DFT results

PBE0@PBE predicts that t-HfO2(100) (8.9-Å-thick slab) has a calculated E_gap of 5.64 eV. Measurements on bulk HfO2 (phase not stated) find a band gap of 5.68 eV (approximate value). PBE+D3(BJ) predicts that a sheet of Nb3Br8 (space group R-3m) (2 layers) has a CBM depth below vacuum of 4.26 eV. GGA-PBEsol predicts that Ti2SiGe3(001) (space group P2/c) (4.3-Å-thick slab) has a mean NN distance of 2.543 angstrom, a slab thickness d between the centres of the outermost atoms of 2.425 angstrom and a shortest interatomic distance d_min of 2.409 angstrom. optB88-vdW predicts that BiSbBr6 (space group R3) has an electron effective mass m* of 0.68 mₑ. DFT-LDA gives chlorine-site selenium in matlockite-type BaFCl (space group P4/nmm) (1-in-8 replacement) a total magnetic moment per cell of 1 μB and a highest spin moment of any atom of 0.800 μB. r²SCAN predicts that SnSiO4 (space group Cmmm) has a calculated E_gap of 2.95 eV. DFT-LDA gives CuAl(11-20) (space group R-3m) (8.3-Å-thick slab) a DOS within ~0.2 eV of EF of 0.433 states/eV per atom. r²SCAN predicts that yttrium-site zirconium (site 1 of 3) in Y3LaO6 (space group P3m1) (1-in-12 replacement) has a length of lattice vector a of 3.719 angstrom, a cell length c of 11.80 angstrom, a mean dopant-site bond length (CN = 4) of 2.123 angstrom and a relative change in volume per atom of -0.868 %. GGA-PBE predicts that gold-site palladium (site 2 of 3) in Sn6CuAu5 (space group P-3m1) (6.67% Pd-doped) has a DOS within ~0.4 eV of EF of 0.351 states/eV per atom. HSE gives a neutral Ga vacancy (site 3 of 3) in Ga3AlP2As2 (space group P3m1) (32-atom cell) (remark: doubtful) a total magnetic moment per cell of 0.000 μB and a highest spin moment of any atom of 0.000 μB. GGA-PBEsol predicts that the neutral nitrogen self-interstitial in B1 GaN (32-atom supercell, Ga-rich conditions) (remark: doubtful: it includes the strain energy of another functional's geometry) has an E_form of 3.46 eV. revPBE predicts that NbP(110) (space group I41md) (5.9-Å-thick slab) (remark: doubtful: it includes the strain energy of another functional's geometry) has a surface formation energy of 2.00 J/m². GGA-PBE gives Ta2NbVN4 (space group Amm2) a cell volume per atom of 10.4 Å^3/atom. GGA-PBEsol predicts that KBiS2 (space group R-3m) has a cell volume per atom of 26.5 Å^3/atom. In experiments on it, the volume is 27.18 Å³/atom (293 K, diffraction). PET-MAD-S 1.6 (machine-learned potential) predicts that Al3CuAg(11-20) (space group P3m1) (6.4-Å-thick slab) has a surface formation energy of 1.03 J/m². AM05 gives the (111) surface of VZn3 (space group Pm-3m) (8.7 Å film) a DOS within ~0.2 eV of EF of 1.140 states/eV per atom. PBE+D3(BJ) predicts that a free-standing 2D crystal of Ga3TlGe4Te4 (space group Cm) (1L) has a ΔHf of -0.08 eV atom⁻¹. GGA-PBEsol predicts that a free-standing 2D crystal of MoSTe has a length of lattice vector a of 3.314 angstrom, a mean NN distance of 2.507 angstrom, a vertical distance between the top and bottom atoms of 3.369 angstrom and a mean nearest-neighbour (NN) distance of sulfur for a coordination number of 3 of 2.412 angstrom. PBE+D3(BJ) gives aluminum-site lead in α-AlNaO2 (space group R-3m) (1 in every 7, with +1.2% equibiaxial strain parallel to (0001) in the ordered crystal's frame) a calculated widest gap in the density of states around EF of 2.215 eV and a calculated E_gap (HOMO-LUMO) of 0.000 eV. MACE-MPA-0+D3(BJ) (machine-learned potential) predicts that the (10-10) surface of SnPb2Si3Ge6 (space group P31m) (6.2 Å film) has a surface formation energy of 0.64 J/m². GGA-PBEsol gives the (11-20) surface of AgCd (space group P-6m2) (9.0 Å film) a calculated E_gap of 0.00 eV. Measurements on bulk AgCd (Pm-3m) find a band gap of 0 eV (metallic, no gap). r²SCAN0 predicts that TiHf2Si3O12 (space group P2) has a calculated E_gap of 7.32 eV. MACE-MPA-0 (machine-learned potential) predicts that a neutral K vacancy in KSb2 (space group Fd-3m) (24-atom cell, K-rich) (remark: doubtful: the cell's symmetry or starting geometry may have kept it from a lower structure) has an E_form of 0.90 eV. revPBE+D3(BJ) gives ZnMgSe2(10-10) (space group R-3m) (6.6-Å-thick slab) a calculated E_gap of 0.33 eV.